Computed values

[HSE06+D3] InPS4 (No. 23) (remark: doubtful: it relaxed to a cell whose proportions differ from the given one's by over 8%): V/N = 27.2 Å³ per atom [experimental value: InPS4 (I-4): volume = 23.87 Å³/atom (diffraction)]
[DFT-r2SCAN] CaC2-type barium dioxide (remark: without LO-TO splitting): highest Γ-point phonon frequency = 911 cm⁻¹ [experimental value: highest zone-centre phonon = 843 cm⁻¹ (powder, Raman)]